DFT results

| crystal | symmetry | system | functional | remark | result | experiment |
|---|---|---|---|---|---|---|
| CsP2H3O6 | P-1, no. 2 | Sb(P) (site 2 of 2), 1 in 4 | HISS | - | calculated maximum bandgap in the neighbourhood of the Fermi energy 6.250 eV; calculated occupied-unoccupied gap 6.250 eV | - |
| Ni2SiO4 | Fd-3m | Cl substituting for O, 1 in 16 | HSE | - | calculated maximum bandgap in the neighbourhood of the Fermi energy 3.590 eV; total magnetic moment per cell 15 Bohr magnetons; largest atomic spin magnetic moment 1.737 Bohr magnetons | - |
| AgS2 | Cc, no. 9 | Cl(S) (site 3 of 4), 1 in 32 | DD-r2SCANH | doubtful | calculated maximum bandgap in the neighbourhood of the Fermi energy 1.406 eV | - |
| CaPbHf2O6 | Imm2, no. 44 | - | r²SCAN | - | calculated maximum bandgap in the neighbourhood of the Fermi energy 3.825 eV; calculated occupied-unoccupied gap 3.825 eV | - |
| In3GaSeS3 | Pm | - | r2SCAN+D3(BJ)-ATM | doubtful: it relaxed to a cell whose proportions differ from the given one's by over 8% | calculated maximum bandgap in the neighbourhood of the Fermi energy 1.641 eV; calculated occupied-unoccupied gap 1.641 eV | - |
| beta-InSe | - | W(In), 1 in 16 | rev-vdW-DF2 | doubtful: the moment doesn't fit the electron count, so bands are partly filled on this k-mesh | calculated maximum bandgap in the neighbourhood of the Fermi energy 0.265 eV; calculated occupied-unoccupied gap 0.000 eV | undoped InSe (P63/mmc): band gap = 1.28 eV |
| Li2In2STe3 | C2, no. 5 | V(Te)⁰ (site 2 of 2), 32-atom cell | GW (G0W0 from r2SCAN) | - | calculated maximum bandgap in the neighbourhood of the Fermi energy 2.137 eV; calculated occupied-unoccupied gap 2.137 eV | - |
| BaCoTaO5 | C2/c, no. 15 | H(i)⁰, 32-atom cell | PBE0 | - | calculated maximum bandgap in the neighbourhood of the Fermi energy 3.054 eV; calculated occupied-unoccupied gap 3.054 eV; total magnetic moment per cell 15 Bohr magnetons; largest atomic spin magnetic moment 3.001 Bohr magnetons | - |
| SrTa4O11 | P6322 | C substituting for O (site 3 of 3), 1 in 22 | r2SCANh | - | calculated maximum bandgap in the neighbourhood of the Fermi energy 2.406 eV; calculated occupied-unoccupied gap 2.406 eV; total magnetic moment per cell 2 Bohr magnetons | - |
| Y2Sc3AlN6 | Pm, no. 6 | - | DD-RSH-CAM | - | calculated maximum bandgap in the neighbourhood of the Fermi energy 1.232 eV; calculated occupied-unoccupied gap 1.232 eV | - |
| CsRbNa2S2 | P4mm, no. 99 | Pb(Na), 1 in 8 | LDA | doubtful: the moment doesn't fit the electron count, so bands are partly filled on this k-mesh | calculated maximum bandgap in the neighbourhood of the Fermi energy 1.438 eV; calculated occupied-unoccupied gap 0.000 eV | - |
| RbLi2BiCl6 | R-3 | - | LDA | - | calculated maximum bandgap in the neighbourhood of the Fermi energy 3.628 eV; calculated occupied-unoccupied gap 3.628 eV | - |
| LiBaAs | P-6m2 | - | evGW@r2SCAN | - | calculated maximum bandgap in the neighbourhood of the Fermi energy 1.359 eV; calculated occupied-unoccupied gap 1.359 eV | - |
| CaAsSe3 | P1, no. 1 | C(As) (site 1 of 2), 1 in 6 | HSE | doubtful | calculated maximum bandgap in the neighbourhood of the Fermi energy 0.783 eV | - |
| BaNb2O6 | Pbam | Pb substituting for Nb, 1 in 8 | r²SCAN | - | calculated maximum bandgap in the neighbourhood of the Fermi energy 2.941 eV; calculated occupied-unoccupied gap 0.000 eV | undoped BaNb2O6 (C2221): band gap = 3.84 eV (powder, diffuse reflectance) |
| low-pressure Mg3BN3 | - | Hf(Mg) (3-fold site), 1 in 18 | GGA-PBEsol | - | calculated maximum bandgap in the neighbourhood of the Fermi energy 0.465 eV; calculated occupied-unoccupied gap 0.000 eV | - |